Simulation summary

compound, symmetry, case, method, remark, result, measured
ferroelectric lithium niobate, #161, "(11-20)-oriented surface, film thickness 7.7 Å", DFT (PBEsol), -, electron affinity 4.30 eV, LiNbO3 (R3c): electron affinity = 1.5 eV
corundum-type indium(III) oxide, #167, "(0001)-oriented surface, film thickness 12.3 Å", DFT (r2SCAN), -, ionization energy 6.40 eV, In2O3 (Ia-3): ionisation energy = 8.15 eV
CdO (cadmium oxide), -, "slab cut parallel to the (110) plane, ~14 Å thick, outermost Cd replaced by Mg", DFT (LDA), -, mean distance to the nearest neighbour 2.071 Å; height between the outermost atoms 11.85 Å; distance from a replaced site to the nearest atom of the rest of the film 1.908 Å, -
Mg6SeTe5, P-3m1, -, revPBE, doubtful: it includes the strain energy of another functional's geometry, formation energy -0.87 eV/atom, -
HfTaSi2, #166, "(11-20)-oriented surface, film thickness 3.7 Å", DFT (PBE), -, density of states within about 0.2 eV of the Fermi level 0.475 states/eV per atom, -
HgZnSSe, #160, "neutral sulfur vacancy (V_S), supercell of 28 atoms", DFT (PBE), -, theoretical widest gap near the Fermi level 1.150 eV; theoretical gap between filled and empty levels 1.150 eV, -
HfSiO4 (hafnium silicate), #65, "(010)-oriented surface, film thickness 9.8 Å", HSE06@PBE, -, theoretical band gap 2.99 eV, bulk HfSiO4 (amorphous): band gap = 6.0 eV
InGaAl2N4, #82, "(100)-oriented surface, film thickness 9.0 Å", PBE0@PBE, -, theoretical smallest direct gap 2.270 eV, -
Hf5N5O2, #12, -, DFT (LDA), -, density of states within about 0.4 eV of the Fermi level 0.110 states/eV per atom, -
CdSbS2Br, #12, "selenium on the bromine site (Se_Br), with 25% selenium", DFT (PBEsol), -, net spin moment of the cell 1 μB; largest spin moment on one atom 0.421 μB, -
In3Al2P3As2, #8, -, mBJ, -, theoretical band gap 1.67 eV, -
Ga2Al2N3P, #156, -, DFT (LDA), -, density of states within about 0.2 eV of the Fermi level 0.063 states/eV per atom, -
Zr3WTiC5, #160, "hafnium on the zirconium site (Hf_Zr) (site 3 of 3), with 16.7% hafnium", DFT (LDA), -, density of states within about 0.4 eV of the Fermi level 0.253 states/eV per atom, -
SnO2, P3121, "(10-10) surface, 10.6 Å film", PBE0@PBE, -, theoretical band gap 3.57 eV, bulk SnO2 (phase not stated): band gap = 3.5 eV (before swift heavy ion irradiation)
MnFe3, P-6m2, "(11-20) surface, 3.7 Å film", MEAM (force field), -, surface energy 2.19 J/m2, -
HgZn2S2Se, #156, -, MACE-MPA-0+D3(BJ) (machine-learned potential), -, formation energy -0.57 eV/atom, -
Hf3VSe8, -, sheet, optB88-vdW, doubtful, work function 5.46 eV, -
Al3As2Sb, P3m1, "neutral Al vacancy (next to 3 As and 1 Sb), 54-atom cell", DFT (r2SCAN), -, theoretical widest gap near the Fermi level 1.122 eV; theoretical gap between filled and empty levels 0.000 eV, -
BiS2 (bismuth disulfide), #12, "(001)-oriented surface, film thickness 4.4 Å", DFT (PBEsol), -, surface energy 0.16 J/m2, -
t-tellurium, -, "(0001)-oriented surface, film thickness 5.9 Å", MS2, doubtful, theoretical smallest direct gap 0.916 eV, "bulk Te (P3121): band gap = 0.32 eV (300 K, direct)"
cubic zirconium carbide, -, -, DFT (PBEsol), -, density of states within about 0.4 eV of the Fermi level 0.165 states/eV per atom, -
ZrMoS4, #59, "lutetium on the zirconium site (Lu_Zr), substituted fraction x = 1/4", PBE+D3(BJ), -, density of states within about 0.4 eV of the Fermi level 0.558 states/eV per atom, -
AlSb, F-43m, -, HSE06@PBE, -, theoretical band gap 1.75 eV, band gap = 1.6 eV
MnP-type NiSi, Pnma, "(110) surface, 8.4 Å film", DFT (PBE), -, density of states within about 0.2 eV of the Fermi level 0.387 states/eV per atom, -